Compound & Symmetry & Case & measured & Theory & Atomic volume [Å³/atom] \\
\hline
magnesium cadmium telluride (MgCd$_{4}$Te$_{5}$) & Imm2, #44 & (010)-plane biaxial strain: +2.4% & - & MACE-MPA-0 (machine-learned potential) & 37 \\
intermetallic Cu$_{3}$In$_{5}$ & Pm, #6 & - & - & PBEsol & 20 \\
copper cadmium tin oxide (Cu$_{2}$CdSnO$_{4}$) & C2/m, #12 & (001)-plane biaxial strain: +1.5% & - & MACE-MPA-0 (machine-learned potential) & 15 \\
L21 CuRh$_{2}$Sn & - & (001)-plane biaxial strain: +2.4% & unstrained CuRh2Sn (Fm-3m): volume 14.51 Å³/atom (diffraction) & PBEsol & 15 \\
CNNb$_{2}$ & R$\bar{3}$m, #166 & (10$\bar{1}$0)-plane biaxial strain: +2% & - & PET-OMat-S (machine-learned potential) & 12 \\
zirconium tin oxide (ZrSnO$_{4}$) & Pc, #7 & - & - & PBEsol & 12 \\
indium scandium zinc oxide (InScZnO$_{4}$) & R3m, #160 & (11$\bar{2}$0)-plane biaxial strain: -1.6% & - & PET-OMat-S (machine-learned potential) & 13 \\
cobalt palladium silicide (CoPdSi$_{4}$) & R$\bar{3}$m, #166 & under uniaxial strain of -2% in the [0001] direction & - & PET-MAD-S 1.6 (machine-learned potential) & 14 \\